DFT results

compound  symmetry  case  method  remark  atomic volume [Å³ per atom]  observed
Si₂C₃  I4̄m2, no. 119  under uniaxial strain of +1.2% in the [001] direction  r2SCAN  -  9.5  -
beta-tin(IV) nitride  -  -  LDA  -  16.4  -
CsKTe  F4̄3m, no. 216  -  LDA  -  48.2  -
zinc metasilicate  Ibam, no. 72  under uniaxial strain of +0.75% in the [100] direction  PBEsol  -  14.0  unstrained ZnSiO3 (C2/c): volume = 11.05 Å³/atom (diffraction)
1T-platinum(IV) selenide  P3̄m1, no. 164  -  optB88-vdW  doubtful: it relaxed to a cell whose proportions differ from the given one's by over 8%  21.8  volume = 20.18 Å³/atom (diffraction)
Li₂AgPb  F4̄3m, no. 216  -  RPBE+SOC  -  20.1  volume = 18.61 Å³/atom (diffraction)
MnFe₂PdNi₈  P4mm, no. 99  under uniaxial strain of -0.75% in the [001] direction  PBE  -  11.6  -
marcasite-type RuSb2  Pnnm  -  PBE  -  21.8  volume = 21.05 Å³/atom (diffraction)